GeHfO4 (I4_1/amd)
functional: r2SCAN
C33: 466.7 GPa
C44: 95.82 GPa
Poisson's ratio (Hill): 0.312
vL (polycrystal): 6.817 km s⁻¹
transverse acoustic velocity vT in polycrystalline form: 3.566 km s⁻¹
Debye temperature from elastic wave velocities: 524.5 K

IrMg3O6 (R-3), -1% (0001) biaxial strain
functional: OFR2
density of states N(E) averaged over approximately EF ± 0.4 eV: 0.619 states/eV per atom

AuTa (P4/mmm)
functional: HSE06
C13: 156.2 GPa
C33: 318.4 GPa
C44: 124.7 GPa
Poisson's ratio (Hill): 0.322
vL (polycrystal): 4.223 km s⁻¹
transverse acoustic velocity vT in polycrystalline form: 2.166 km s⁻¹

In6GaAlN8 (P3m1), -1.2% biaxial strain in the (0001) plane
functional: PBEsol+D3(BJ)
calculated band gap: 0.39 eV

STe2Zn3 (P3m1), +0.5% strain applied along the [1-100] axis
functional: AK13
calculated band gap: 1.41 eV

BPt6V2 (Fm-3m)
functional: r2SCAN
incompressibility: 242 GPa

trigonal BaSi2
functional: LDA
volume per atom: 24.0 Å^3/atom
experiment: volume = 25.20 Å³/atom (diffraction)

BaMg2N4SrZn2 (Amm2)
functional: PBEsol
lowest zone-center optical phonon frequency (negative if imaginary): -215.2 cm⁻¹